Relaxed structures from a DFT study of Re on Al's site in LaAlO3 (R-3c)

They can include metastable forms and reference structures, such as a clean host or a free molecule. Learned potentials proposed many of the starting structures, and made any amorphous part.

A periodic cell (Al39La40O120Re, charge +1, atomic moments summing to 2.9 μB), relaxed in r2SCAN:
200
Lattice="-2.6844 -4.6495 13.1107 8.0532 7.7492 8.7405 -13.4219 1.5498 4.3702" pbc="T T T"
Re 0 0 0
O -2.877 -0.019 3.313
La 0 -0.002 3.346
O -1.264 2.167 3.26
O 1.422 2.491 3.304
Al -2.69 1.548 4.373
Al -8.046 1.554 4.37
O -6.793 0.641 5.469
O -1.419 0.637 5.463
O -9.479 0.914 5.455
O -4.111 0.934 5.475
O 1.26 0.91 5.464
O -7.901 3.104 5.467
La -5.37 3.104 5.465
O -2.517 3.105 5.45
La -0.003 3.101 5.469
O 2.851 3.095 5.471
Al -5.367 0.004 6.556
Al -0.001 0 6.566
Al -2.685 4.649 6.555
Al 2.673 4.64 6.551
O -6.624 -0.919 7.649
O -1.263 -0.916 7.649
O -3.937 -0.632 7.635
O -10.908 1.554 7.64
La -2.686 1.553 7.643
O -9.32 3.739 7.639
O -3.95 3.728 7.632
O 1.412 3.737 7.64
La 5.292 6.169 7.627
O -9.299 -0.624 7.656
O -5.535 1.549 7.655
O -0.16 1.548 7.652
La -8.043 1.552 7.654
O -6.634 4.014 7.654
O -1.268 4.008 7.651
O 4.095 4.005 7.652
Al -8.053 -1.55 8.741
Al -2.687 -1.545 8.738
Al -10.739 3.104 8.743
Al -5.365 3.1 8.738
Al -0.001 3.099 8.739
O -1.429 -2.465 9.84
O -4.129 -2.168 9.81
O -13.266 0.005 9.828
La -10.735 -0.002 9.841
O -7.886 -0.002 9.838
La -5.375 0.009 9.823
O -2.527 0.002 9.837
La 0.002 0.012 9.828
O -9.473 2.184 9.825
O -4.1 2.189 9.824
O 1.269 2.193 9.828
O -6.787 2.467 9.842
O -1.416 2.462 9.835
La -8.06 4.64 9.827
O -5.184 4.645 9.82
La -2.674 4.642 9.823
O 0.157 4.649 9.829
La 2.674 4.637 9.836
O -1.421 6.84 9.84
O 3.919 6.824 9.848
O 1.254 7.111 9.824
O 6.537 7.161 9.891
Al -5.399 -3.077 10.902
Al -8.057 1.549 10.928
Al 2.684 1.55 10.925
Al -2.684 1.565 10.919
Al -5.373 6.162 10.901
Al 0.011 6.192 10.919
Al 5.334 6.183 10.951
O -3.966 -3.63 11.979
O -10.899 -1.557 12.027
O -0.171 -1.56 12.035
La -13.417 -1.547 12.011
La -8.066 -1.543 12.012
O -5.557 -1.528 12.001
La -2.675 -1.468 11.998
O -9.322 0.63 12.011
O 1.413 0.63 12.003
O -3.956 0.652 12.012
O -12 0.911 12.015
O -6.64 0.925 12.03
O -1.273 0.907 12.02
La -10.741 3.1 12.02
O -8.234 3.09 12.026
La -5.367 3.086 12.012
O -2.843 3.106 12.012
La 0 3.099 12.019
O 2.517 3.09 12.027
O -6.64 5.244 11.991
O -1.264 5.297 12.014
O 4.106 5.258 12.017
O -3.952 5.569 12.032
O 1.423 5.553 12.013
O -5.621 7.676 11.985
La -2.617 7.7 11.996
O -0.142 7.746 12.017
La 2.673 7.747 12.027
Al -10.738 0.005 13.11
Al -5.377 0.005 13.11
Al 0.003 0.009 13.114
Al -8.056 4.641 13.108
Al -2.676 4.645 13.111
Al 2.685 4.644 13.111
La -10.726 -3.098 14.195
O -7.911 -3.097 14.205
La -5.436 -3.05 14.226
O -2.432 -3.026 14.237
O -9.477 -0.904 14.208
O -4.101 -0.919 14.19
O -12.158 -0.609 14.205
O -6.789 -0.647 14.208
O -1.413 -0.594 14.23
O -5.211 1.543 14.21
La 2.687 1.549 14.202
O -10.57 1.56 14.194
La -8.054 1.551 14.201
La -2.686 1.566 14.209
O 0.18 1.56 14.195
O -6.78 3.742 14.201
O -1.413 3.725 14.191
O 3.947 3.738 14.207
O -9.466 4.019 14.218
O -4.097 3.998 14.209
O 1.269 4.02 14.211
La -5.378 6.117 14.224
O -7.882 6.21 14.187
O -2.496 6.178 14.221
La 0.013 6.192 14.21
O 2.846 6.206 14.194
La 5.363 6.196 14.21
O -4.087 8.28 14.243
Al -13.387 -1.534 15.27
Al -8.064 -1.543 15.303
Al -2.68 -1.512 15.321
Al -5.369 3.085 15.302
Al 0.003 3.101 15.293
Al -2.654 7.727 15.32
O -14.59 -2.512 16.331
O -9.307 -2.462 16.398
O -11.972 -2.175 16.374
O -6.632 -2.191 16.382
La -10.727 0.013 16.386
O -8.21 0.001 16.392
La -5.38 0.007 16.399
O -2.868 0.005 16.401
La 0.006 0.012 16.394
O -6.638 2.188 16.386
O -1.267 2.183 16.379
O -9.323 2.456 16.393
O -3.953 2.461 16.397
O 1.419 2.466 16.397
La -8.057 4.635 16.393
O -5.526 4.647 16.385
La -2.679 4.641 16.398
O 5.213 4.644 16.393
O -0.167 4.651 16.384
La 2.682 4.651 16.381
O -3.924 6.818 16.412
O -6.624 7.115 16.381
Al -2.689 1.55 17.484
Al 2.686 1.546 17.479
Al -8.053 1.55 17.482
Al -5.366 6.195 17.483
La -13.345 -1.518 18.594
O -12.149 0.645 18.569
O -6.785 0.641 18.57
O -1.42 0.636 18.567
O -9.465 0.913 18.581
O -4.103 0.921 18.589
O 1.267 0.911 18.583
O -7.893 3.102 18.569
La -5.368 3.096 18.578
O -2.518 3.101 18.566
La -0.011 3.098 18.569
O 2.855 3.096 18.581
O -4.116 5.281 18.586
O 1.246 5.273 18.566
O -6.791 5.565 18.572
O -1.429 5.568 18.573
Al -10.726 0.01 19.67
Al -8.052 4.649 19.655
Al -2.686 4.645 19.666
O -3.942 3.716 20.746
La -8.049 1.548 20.751
O -5.536 1.544 20.771
La -2.684 1.546 20.756
O -0.153 1.546 20.755
O -10.904 1.556 20.751
O -9.313 3.739 20.758
O 1.426 3.736 20.766
O -6.634 4.012 20.759
O -1.26 4.009 20.753
Al -5.363 3.102 21.849
Al -0.007 3.095 21.852
O -9.475 2.159 22.917
La -8.052 4.65 22.876
O -5.176 4.668 22.909
O -6.79 2.482 22.961

A periodic cell (Al39La40O120Re, charge +3, atomic moments summing to 1 μB), relaxed in r2SCAN:
200
Lattice="-2.6844 -4.6495 13.1107 8.0532 7.7492 8.7405 -13.4219 1.5498 4.3702" pbc="T T T"
Re 0 0 0
O -1.26 2.167 3.245
La -5.386 -0.001 3.29
O -2.833 -0.009 3.264
O 1.414 2.466 3.285
La 0.013 0.006 3.424
Al -2.686 1.546 4.367
Al -8.056 1.552 4.37
O -9.501 0.902 5.448
O -2.522 3.099 5.446
O -6.796 0.647 5.467
O -1.416 0.635 5.463
O -4.103 0.906 5.456
O 1.26 0.904 5.463
O -7.927 3.103 5.466
La -5.371 3.099 5.466
La -0.006 3.11 5.481
O 2.837 3.098 5.461
Al 2.664 4.635 6.548
Al -5.368 0.001 6.554
Al 0 -0.001 6.583
Al -2.685 4.649 6.555
O -6.63 -0.909 7.649
O -3.942 -0.645 7.643
O -5.519 1.546 7.647
O -10.905 1.553 7.632
La -2.69 1.553 7.642
O -9.322 3.746 7.64
O -3.951 3.735 7.632
O 1.409 3.744 7.64
O -6.634 4.003 7.649
O 4.091 3.992 7.646
La 5.245 6.142 7.585
O -1.261 -0.92 7.664
O -9.303 -0.635 7.656
La -8.03 1.546 7.662
O -0.157 1.546 7.655
O -1.27 4.005 7.651
Al -2.687 -1.551 8.745
Al -8.053 -1.55 8.741
Al -10.738 3.105 8.747
Al -5.362 3.097 8.733
Al 0.001 3.1 8.739
O -4.111 -2.193 9.836
O -13.271 0.007 9.831
O -7.896 -0.001 9.837
La -5.378 0.013 9.819
O -2.534 -0.003 9.844
La 0.011 0.03 9.827
O -9.469 2.194 9.825
O -4.094 2.196 9.821
O 1.277 2.201 9.827
O -6.78 2.455 9.837
O -1.409 2.453 9.837
La -8.057 4.635 9.822
O -5.196 4.642 9.818
La -2.67 4.634 9.811
O 0.152 4.648 9.831
La 2.669 4.633 9.835
O -1.413 6.849 9.841
O 3.976 6.847 9.829
O 1.279 7.096 9.827
O 6.65 7.159 9.827
O -1.437 -2.484 9.87
La -10.724 -0.003 9.851
Al -5.409 -3.074 10.893
Al 2.684 1.55 10.926
Al -8.054 1.552 10.928
Al -2.684 1.575 10.916
Al -5.369 6.152 10.891
Al 0.025 6.186 10.915
Al 5.322 6.168 10.964
O -3.94 -3.675 12.019
O -10.888 -1.552 12.024
O -0.185 -1.591 12.047
La -13.409 -1.546 12.001
La -8.071 -1.533 12.008
O -5.529 -1.542 12.009
La -2.684 -1.408 11.982
O -9.323 0.643 12.011
O 1.399 0.625 12
O -3.964 0.671 12.013
O -12.001 0.908 12.019
O -6.642 0.911 12.029
O -1.286 0.887 12.022
La -10.732 3.101 12.022
O -8.208 3.099 12.023
La -5.368 3.08 12.007
O -2.832 3.112 12.008
La 0 3.097 12.022
O 2.52 3.086 12.027
O -6.634 5.29 12.003
O -1.275 5.319 12.014
O 4.099 5.266 12.018
O 1.42 5.544 12.015
O -3.963 5.572 12.035
O -5.586 7.74 11.999
La -2.567 7.651 11.977
O -0.129 7.746 12.012
Al -10.735 0.01 13.11
Al -5.376 0.008 13.11
Al -0.003 0.001 13.116
Al -8.051 4.649 13.106
Al -2.677 4.642 13.111
Al 2.681 4.639 13.111
O -7.925 -3.097 14.209
O -2.468 -3.09 14.223
La -5.487 -3.001 14.244
O -9.474 -0.895 14.206
O -4.091 -0.922 14.187
O -6.778 -0.669 14.208
O -12.152 -0.617 14.203
O -1.42 -0.64 14.219
O -5.221 1.537 14.214
La 2.678 1.548 14.199
O -10.574 1.563 14.194
La -8.054 1.553 14.199
La -2.686 1.569 14.215
O 0.154 1.551 14.199
O -1.411 3.739 14.192
O 3.948 3.741 14.203
O -6.768 3.762 14.199
O -9.453 4.025 14.222
O -4.09 3.978 14.209
O 1.269 4.007 14.211
La -5.37 6.058 14.241
O -7.869 6.24 14.174
O -2.525 6.192 14.212
La 0.018 6.184 14.214
O 2.834 6.201 14.197
La 5.355 6.194 14.221
O -4.114 8.325 14.202
Al -13.375 -1.519 15.258
Al -8.078 -1.537 15.307
Al -2.685 -1.502 15.33
Al -5.369 3.075 15.306
Al 0.001 3.098 15.293
Al -2.644 7.723 15.329
O -14.703 -2.51 16.396
O -9.332 -2.448 16.394
O -12.029 -2.198 16.393
O -6.641 -2.2 16.38
La -10.722 0.017 16.386
O -8.205 0.002 16.39
La -5.383 0.016 16.411
O -2.858 0.008 16.403
La 0.003 0.015 16.399
O -6.645 2.196 16.385
O -1.273 2.195 16.385
O -9.331 2.449 16.395
O -3.959 2.454 16.401
O 1.415 2.455 16.397
La -8.065 4.62 16.395
La -2.675 4.638 16.402
O 5.218 4.642 16.391
O -5.52 4.652 16.379
O -0.156 4.651 16.385
La 2.67 4.653 16.37
O -3.942 6.843 16.386
O -6.617 7.133 16.352
Al -8.055 1.549 17.482
Al 2.684 1.545 17.474
Al -2.691 1.553 17.488
Al -5.367 6.2 17.477
La -13.298 -1.492 18.637
O -6.783 0.644 18.57
O -1.419 0.647 18.573
O -12.145 0.657 18.576
O -9.462 0.906 18.581
O -4.103 0.914 18.59
O 1.268 0.904 18.582
O -7.897 3.103 18.567
La -5.365 3.095 18.58
O -2.534 3.103 18.574
La -0.023 3.104 18.559
O 2.851 3.097 18.589
O -4.111 5.294 18.579
O 1.25 5.285 18.566
O -6.793 5.569 18.558
O -1.423 5.559 18.573
Al -8.054 4.65 19.639
Al -10.718 0.014 19.674
Al -2.686 4.648 19.667
La -8.048 1.539 20.741
O -5.532 1.55 20.776
O -0.126 1.547 20.755
O -10.891 1.552 20.76
La -2.683 1.551 20.756
O -9.314 3.746 20.758
O -3.95 3.743 20.765
O 1.447 3.748 20.773
O -6.638 4.014 20.759
O -1.256 4.003 20.754
Al -5.367 3.104 21.854
Al 0.003 3.098 21.851
La -8.067 4.643 22.799
O -9.468 2.183 22.936
La -2.666 4.649 22.93
O -6.794 2.482 22.977
O -5.22 4.658 22.957

A periodic cell (Al15La16O48Re, charge +4), relaxed in r2SCAN with forces of up to 0.15 eV/Å left:
80
Lattice="-5.3688 3.0997 8.7405 -5.3688 -3.0997 -8.7405 0 -6.1993 8.7405" pbc="T T T"
La -5.337 -3.099 -5.286
Al -8.033 -1.557 -4.356
O -6.646 -2.354 -3.324
O -5.253 -4.662 -3.247
O -3.96 -2.34 -3.202
Al -5.348 -3.109 -2.168
O -6.746 -3.893 -1.156
La -7.903 -1.63 -1.151
La -5.351 -6.058 -1.125
O -5.408 -1.552 -1.093
La -2.809 -1.627 -1.122
O -4.07 -3.85 -0.983
Al -8.035 -4.655 0.016
Re -10.716 -0.007 0.014
Al -5.348 -0.007 0.015
O -9.295 -0.832 0.919
O -6.622 -5.523 0.981
O -3.886 -0.781 0.99
O -5.174 -7.801 1.116
O -7.911 -3.122 1.142
La -5.361 -3.112 1.126
O -2.526 -3.086 1.1
O -3.946 -5.411 1.206
O -6.609 -0.792 1.205
O -1.192 -0.747 1.236
Al -5.354 -6.15 2.24
Al -7.983 -1.581 2.241
Al -2.714 -1.587 2.239
O -6.735 -7.038 3.179
O -4.107 -2.354 3.175
O -9.471 -2.311 3.16
O -8.168 0.03 3.218
La -8.02 -4.643 3.303
O -5.5 -4.629 3.277
La -2.684 -4.642 3.289
La -5.345 -0.038 3.303
O -2.768 -0.016 3.289
O -4.07 -6.92 3.404
O -6.77 -2.282 3.444
O -1.408 -2.311 3.405
Al -10.718 -3.106 4.385
Al -5.348 -3.104 4.384
Al -8.033 1.545 4.388
O -3.928 -3.927 5.326
O -9.288 -3.898 5.363
O -6.626 0.709 5.365
O -7.928 -6.198 5.48
La -5.35 -6.171 5.462
La -8.013 -1.567 5.48
O -5.198 -1.58 5.493
La -2.68 -1.57 5.463
O -2.529 -6.239 5.557
O -6.588 -3.855 5.593
O -1.225 -3.899 5.612
O -3.961 0.824 5.591
Al -7.981 -4.625 6.528
Al -2.714 -4.627 6.529
Al -5.345 -0.06 6.529
O -9.503 -5.462 7.534
O -4.088 -5.421 7.563
La -5.338 -3.101 7.644
O -2.788 -3.087 7.627
O -6.749 -0.802 7.563
O -8.17 -3.129 7.669
O -5.523 1.589 7.652
O -6.809 -5.432 7.779
O -4.076 -0.687 7.786
O -1.402 -5.378 7.852
Al -8.032 -1.557 8.754
O -6.628 -2.361 9.755
O -5.291 -4.659 9.861
La -7.884 -4.588 9.894
La -2.797 -4.58 9.919
O -3.955 -2.318 9.928
La -5.346 -0.152 9.893
Al -5.351 -3.104 10.939
O -6.74 -3.871 11.974
O -5.445 -1.55 12.017
O -4.052 -3.858 12.094
La -5.36 -3.114 14.058

A periodic cell (Al39La40O120Re, charge +4), relaxed in r2SCAN:
200
Lattice="-2.6844 -4.6495 13.1107 8.0532 7.7492 8.7405 -13.4219 1.5498 4.3702" pbc="T T T"
Re 0 0 0.001
O -1.309 2.179 3.186
La -5.399 -0.002 3.3
O -2.855 -0.007 3.265
O 1.353 2.44 3.318
La 0.003 -0.003 3.456
Al -2.689 1.544 4.372
Al -8.052 1.553 4.371
O -6.738 0.67 5.41
O -1.366 0.658 5.419
O -2.506 3.101 5.441
La -2.699 -1.556 5.484
O -9.444 0.872 5.499
O -4.045 0.881 5.516
O 1.31 0.873 5.5
O -7.92 3.101 5.475
La -5.369 3.097 5.468
La -0.005 3.114 5.486
O 2.842 3.089 5.463
Al 2.657 4.632 6.542
Al -10.686 -0.03 6.598
Al -5.369 0.001 6.557
Al -0.001 0 6.589
Al -2.685 4.65 6.556
O -6.697 -0.88 7.59
O -1.319 -0.893 7.609
O -5.538 1.548 7.645
La -2.691 1.548 7.642
O -10.934 1.562 7.594
O -0.167 1.551 7.648
O -9.371 3.779 7.599
O -4.004 3.754 7.579
O 1.352 3.774 7.592
La 5.207 6.126 7.597
O -9.369 -0.652 7.727
O -4.009 -0.673 7.713
La -8.03 1.543 7.663
O -6.685 3.985 7.706
O -1.326 3.981 7.701
O 4.032 3.973 7.701
Al -2.681 -1.55 8.745
Al -8.053 -1.549 8.741
Al -10.742 3.103 8.738
Al -5.358 3.095 8.734
Al 0.001 3.099 8.738
O -1.365 -2.461 9.801
O -13.257 0.004 9.837
O -7.873 -0.007 9.844
La -5.375 0.011 9.818
La 0.022 0.031 9.819
O -9.418 2.204 9.758
O -4.038 2.205 9.763
O 1.336 2.223 9.77
La -8.059 4.631 9.821
O -5.173 4.635 9.825
La -2.66 4.628 9.806
O 0.159 4.644 9.836
La 2.661 4.625 9.841
O -1.359 6.876 9.791
O 4.039 6.872 9.772
O -4.033 -2.238 9.912
La -10.718 -0.007 9.857
O -2.514 -0.006 9.851
O -6.726 2.428 9.885
O -1.351 2.428 9.889
O 1.342 7.059 9.88
O 6.715 7.127 9.893
Al -5.42 -3.069 10.885
Al -8.054 1.549 10.925
Al -2.683 1.583 10.914
Al 2.684 1.55 10.926
Al -5.366 6.137 10.883
Al 0.027 6.184 10.913
Al 5.312 6.166 10.97
O 1.342 0.652 11.95
O -5.532 -1.555 12.007
O -0.197 -1.583 12.036
La -13.407 -1.542 11.998
O -10.9 -1.547 12.018
La -8.074 -1.531 12.008
La -2.678 -1.378 11.962
O -9.379 0.671 11.957
O -4.014 0.691 11.965
La -10.738 3.099 12.02
O -8.223 3.104 12.012
La -5.374 3.07 12.004
O -2.859 3.129 11.998
La -0.002 3.1 12.02
O 2.503 3.089 12.023
O -6.686 5.327 11.96
O 4.027 5.294 11.964
O -1.337 5.351 11.963
La -2.544 7.657 11.954
O -5.594 7.784 12.033
O -0.131 7.753 12.004
O -3.982 -3.74 12.114
O -12.058 0.888 12.075
O -6.697 0.885 12.089
O -1.344 0.878 12.082
O 1.352 5.519 12.078
O -4.032 5.586 12.102
Al -10.731 0.012 13.11
Al -5.37 -0.003 13.112
Al -0.002 0.005 13.117
Al -8.052 4.646 13.106
Al 2.677 4.638 13.113
Al -2.683 4.653 13.11
O -9.406 -0.869 14.144
O -4.022 -0.936 14.121
O -6.709 3.773 14.14
O -1.356 3.765 14.133
O 4.006 3.763 14.147
O -4.071 8.39 14.108
La -10.707 -3.095 14.184
O -7.923 -3.103 14.218
O -2.458 -3.133 14.189
La -8.052 1.55 14.201
O -5.193 1.521 14.225
O 0.169 1.546 14.21
O -10.556 1.563 14.198
La -2.679 1.579 14.218
La 2.682 1.554 14.201
O -7.856 6.233 14.187
O -2.522 6.205 14.216
La 0.021 6.182 14.215
O 2.848 6.197 14.204
La -5.51 -3.006 14.269
O -6.716 -0.701 14.259
O -1.367 -0.677 14.263
O -12.081 -0.643 14.259
O -9.395 3.998 14.272
O -4.039 3.959 14.258
O 1.324 3.979 14.265
La -5.377 6.029 14.26
Al -13.366 -1.516 15.253
Al -8.081 -1.534 15.309
Al -2.687 -1.487 15.34
Al -5.37 3.067 15.308
Al 0 3.101 15.297
O -14.769 -2.476 16.33
O -9.396 -2.408 16.343
O -6.703 2.223 16.334
O -1.328 2.222 16.336
O -4.021 6.887 16.31
O -6.695 -2.226 16.432
La -10.714 0.026 16.381
O -8.213 0.006 16.386
La -5.395 0.022 16.417
O -2.882 0.016 16.396
La 0.006 0.02 16.401
La -8.075 4.621 16.402
La -2.678 4.639 16.407
O 5.203 4.646 16.385
O -5.539 4.657 16.372
O -0.18 4.657 16.378
La 2.664 4.657 16.365
O -6.688 7.111 16.422
O -12.093 -2.222 16.451
O -9.389 2.428 16.452
O -4.015 2.444 16.459
O 1.364 2.446 16.465
Al 2.689 1.547 17.484
Al -8.055 1.551 17.484
Al -2.695 1.555 17.488
Al -5.372 6.2 17.478
O -12.086 0.676 18.521
O -6.727 0.67 18.521
O -1.368 0.666 18.516
O -4.044 5.323 18.51
O 1.315 5.301 18.495
La -13.26 -1.477 18.627
O -9.407 0.877 18.63
O -4.05 0.896 18.644
O 1.318 0.872 18.622
O -7.886 3.099 18.573
La -5.362 3.103 18.58
O -2.515 3.102 18.578
La -0.025 3.105 18.558
O 2.88 3.088 18.627
O -6.734 5.543 18.613
O -1.357 5.53 18.632
Al -8.052 4.65 19.634
Al -10.71 0.018 19.68
Al -2.684 4.649 19.666
La -8.048 1.535 20.736
O -0.133 1.55 20.747
O -9.363 3.777 20.722
O -4.008 3.769 20.707
O 1.39 3.777 20.723
O -5.547 1.55 20.782
O -10.896 1.561 20.759
La -2.683 1.554 20.755
O -6.687 3.993 20.803
O -1.316 3.98 20.813
Al -5.364 3.106 21.85
Al -0.001 3.097 21.852
La -8.057 4.653 22.767
O -9.405 2.211 22.903
O -6.746 2.471 23.036
O -5.198 4.657 22.957

A periodic cell (Al15La16O48Re, charge +4), relaxed in r2SCAN with forces of up to 0.11 eV/Å left:
80
Lattice="-5.3688 3.0997 8.7405 -5.3688 -3.0997 -8.7405 0 -6.1993 8.7405" pbc="T T T"
La -5.373 -3.132 -5.296
O -6.673 -2.371 -3.341
O -3.98 -2.422 -3.263
O -5.343 -4.704 -3.217
Al -5.372 -3.117 -2.183
La -7.929 -1.645 -1.165
O -5.391 -1.511 -1.177
La -5.384 -6.051 -1.14
O -6.753 -3.837 -1.106
La -2.819 -1.639 -1.143
O -4.092 -3.848 -0.995
Al -5.373 -0.017 -0.001
O -9.33 -0.849 0.903
O -6.661 -5.555 0.973
O -3.92 -0.812 0.971
O -3.985 -5.573 1.086
La -5.377 -3.106 1.112
O -6.645 -0.886 1.12
O -1.227 -0.914 1.094
O -5.33 -7.899 1.225
O -8.002 -3.185 1.195
O -2.673 -3.18 1.188
Al -5.375 -6.16 2.226
Al -8.011 -1.594 2.222
Al -2.735 -1.594 2.224
O -8.132 0.059 3.141
O -5.412 -4.564 3.157
O -9.492 -2.243 3.205
O -2.665 0.049 3.16
O -6.763 -6.898 3.276
La -2.713 -4.655 3.274
La -8.029 -4.649 3.292
O -4.122 -2.228 3.266
La -5.376 -0.036 3.291
O -4.095 -6.922 3.398
O -6.788 -2.282 3.427
O -1.42 -2.312 3.384
Al -5.373 -3.116 4.369
Al -8.059 1.532 4.371
Al -2.691 1.531 4.369
O -3.96 -3.95 5.313
O -6.656 0.687 5.345
La -5.372 -6.194 5.447
O -9.325 -3.924 5.356
La -2.719 -1.58 5.447
O -6.626 -4.004 5.471
O -1.256 -3.989 5.533
La -8.04 -1.578 5.464
O -3.987 0.666 5.467
O -8.083 -6.284 5.577
O -2.62 -6.292 5.6
O -5.338 -1.669 5.583
Al -8.01 -4.642 6.515
Al -2.736 -4.637 6.517
Al -5.373 -0.074 6.516
O -8.075 -3.054 7.547
O -2.747 -3.047 7.546
O -5.419 1.668 7.515
O -9.521 -5.316 7.644
O -4.101 -5.347 7.619
La -5.375 -3.128 7.629
O -6.766 -0.661 7.654
O -6.825 -5.422 7.768
O -1.417 -5.381 7.838
O -4.087 -0.678 7.768
Al -8.06 -1.569 8.739
Al -2.69 -1.567 8.742
Re -5.372 3.084 8.74
O -6.657 -2.381 9.737
O -3.999 -2.394 9.848
O -5.356 -4.722 9.916
La -7.93 -4.595 9.88
La -2.818 -4.585 9.906
La -5.362 -0.176 9.877
Al -5.379 -3.118 10.924
O -6.772 -3.81 12.003
O -5.407 -1.528 11.954
O -4.075 -3.859 12.08
Al -5.372 -0.018 13.111
La -5.378 -3.103 14.036

A periodic cell (Al39La40O120Re, charge +4), relaxed in r2SCAN:
200
Lattice="-2.6844 -4.6495 13.1107 8.0532 7.7492 8.7405 -13.4219 1.5498 4.3702" pbc="T T T"
O -2.802 0.055 3.18
O -1.344 2.29 3.233
O 1.315 2.457 3.376
La 0 -0.01 3.46
Al -2.693 1.549 4.375
Al -8.057 1.556 4.373
O -6.716 0.654 5.366
O -1.346 0.65 5.386
O -9.418 0.782 5.469
O -4.022 0.778 5.476
O 1.339 0.785 5.479
O -2.559 3.047 5.527
O 2.808 3.038 5.541
La -5.37 3.101 5.469
La -0.011 3.118 5.492
O -7.957 3.047 5.554
Al 2.655 4.633 6.546
Al -10.69 -0.028 6.597
Al -5.373 0.001 6.557
Al -0.004 0.002 6.59
Al -2.688 4.652 6.558
O -10.909 1.615 7.521
O -6.727 -0.779 7.63
O -1.35 -0.808 7.633
La -2.694 1.548 7.642
O -5.496 1.605 7.564
O -0.135 1.601 7.582
O -9.413 3.875 7.622
O -4.039 3.86 7.619
O 1.317 3.87 7.622
La 5.211 6.123 7.594
La -8.028 1.542 7.66
O -1.358 3.994 7.747
O -4.04 -0.663 7.755
O -9.404 -0.634 7.774
O -6.722 4 7.755
O 3.997 3.989 7.753
Al -8.057 -1.547 8.742
Al -2.683 -1.547 8.747
Al -10.747 3.106 8.741
Al -5.364 3.095 8.735
Al -0.003 3.101 8.742
O -9.392 2.19 9.709
O -4.016 2.192 9.724
O 1.363 2.211 9.725
O 4.069 6.858 9.726
O -1.335 -2.467 9.753
La -5.383 0.012 9.817
La 0.019 0.03 9.825
O -6.699 2.327 9.849
La -8.06 4.63 9.82
La -2.671 4.631 9.807
La 2.658 4.629 9.843
O -1.335 6.863 9.753
O 1.368 6.969 9.85
O 6.743 7 9.85
O -4.002 -2.326 9.893
O -7.92 -0.064 9.928
O -13.292 -0.037 9.897
La -10.722 -0.004 9.86
O -2.547 -0.045 9.911
O -1.327 2.345 9.867
O -5.224 4.573 9.914
O 0.122 4.592 9.913
Al -5.423 -3.067 10.886
Al -8.055 1.552 10.925
Al -2.688 1.585 10.916
Al 2.681 1.552 10.928
Al -5.37 6.139 10.882
Al 0.024 6.184 10.915
Al 5.308 6.168 10.973
O -10.857 -1.487 11.939
O -5.5 -1.497 11.933
O -0.152 -1.512 11.947
O -8.177 3.169 11.927
O -2.836 3.181 11.931
O 2.546 3.151 11.943
La -2.544 7.667 11.947
O -0.103 7.81 11.928
O -5.544 7.857 11.931
La -13.405 -1.535 11.998
La -8.072 -1.531 12.01
La -2.68 -1.376 11.969
O -9.409 0.776 11.991
O -4.037 0.764 11.994
O 1.309 0.762 11.987
La -10.733 3.103 12.02
La -5.376 3.069 12.003
La 0 3.099 12.021
O -6.723 5.446 11.998
O -1.364 5.433 11.994
O 3.992 5.403 12.005
La 2.656 7.742 12.043
O -12.089 0.902 12.12
O -6.723 0.905 12.131
O -1.377 0.895 12.13
O 1.319 5.538 12.125
O -4.06 5.607 12.142
O -4.021 -3.719 12.178
Re -2.687 -4.647 13.112
Al -10.731 0.014 13.111
Al -5.373 -0.002 13.113
Al -0.003 0.007 13.116
Al -8.056 4.648 13.11
Al 2.672 4.641 13.115
Al -2.687 4.656 13.113
O -4.04 8.373 14.049
O -4 -0.954 14.083
O -9.378 -0.883 14.1
O -1.337 3.748 14.093
O -6.681 3.759 14.093
O 4.031 3.753 14.105
La -10.714 -3.088 14.184
O -6.696 -0.779 14.233
O -1.336 -0.794 14.227
O -12.049 -0.75 14.222
La -8.059 1.558 14.203
La -2.682 1.584 14.221
La 2.674 1.553 14.206
O -9.369 3.892 14.238
O -4.023 3.888 14.23
O 1.349 3.878 14.232
La 0.011 6.186 14.217
La 5.346 6.191 14.228
O -7.957 -3.156 14.298
O -2.517 -3.204 14.295
La -5.518 -3.013 14.278
O -10.605 1.504 14.282
O -5.222 1.473 14.294
O 0.118 1.486 14.298
La -5.38 6.028 14.256
O 2.797 6.141 14.287
O -7.906 6.167 14.278
O -2.56 6.151 14.293
Al -13.368 -1.513 15.253
Al -8.083 -1.53 15.31
Al -2.689 -1.485 15.342
Al -5.372 3.069 15.309
Al -0.004 3.103 15.3
O -8.182 0.062 16.313
O -2.835 0.081 16.311
O -5.511 4.699 16.315
O -0.14 4.718 16.298
O 5.233 4.691 16.329
O -4.058 6.979 16.331
O -14.802 -2.345 16.375
O -9.428 -2.314 16.376
La -10.715 0.027 16.384
La -5.389 0.023 16.42
La 0.001 0.022 16.403
O -6.732 2.309 16.36
O -1.359 2.327 16.376
La -8.076 4.622 16.397
La -2.676 4.64 16.407
La 2.661 4.657 16.366
O -12.128 -2.204 16.499
O -6.725 -2.208 16.474
O -9.422 2.444 16.5
O -4.044 2.461 16.502
O 1.333 2.464 16.515
O -6.724 7.119 16.471
Al 2.688 1.548 17.484
Al -8.056 1.554 17.484
Al -2.695 1.559 17.49
Al -5.376 6.202 17.479
O -12.057 0.665 18.472
O -6.701 0.661 18.479
O -1.337 0.654 18.47
O -4.02 5.315 18.471
O 1.342 5.288 18.451
La -13.271 -1.47 18.631
O -9.375 0.785 18.605
O -4.02 0.795 18.606
O 1.353 0.78 18.602
O -7.924 3.053 18.644
La -5.365 3.107 18.587
La -0.032 3.111 18.565
O -1.333 5.433 18.594
O -6.709 5.462 18.592
O -2.563 3.048 18.662
O 2.849 3.038 18.704
Al -8.055 4.652 19.635
Al -10.714 0.021 19.678
Al -2.686 4.653 19.669
La -8.047 1.537 20.735
O -10.867 1.616 20.683
O -5.501 1.607 20.7
O -0.103 1.606 20.672
O -9.397 3.869 20.748
La -2.689 1.553 20.757
O -4.037 3.877 20.751
O 1.359 3.871 20.756
O -6.713 4.005 20.841
O -1.343 4 20.86
Al -5.367 3.106 21.851
Al -0.002 3.098 21.852
O -9.375 2.197 22.848
La -8.059 4.663 22.769
O -6.717 2.366 22.993
O -5.255 4.601 23.045
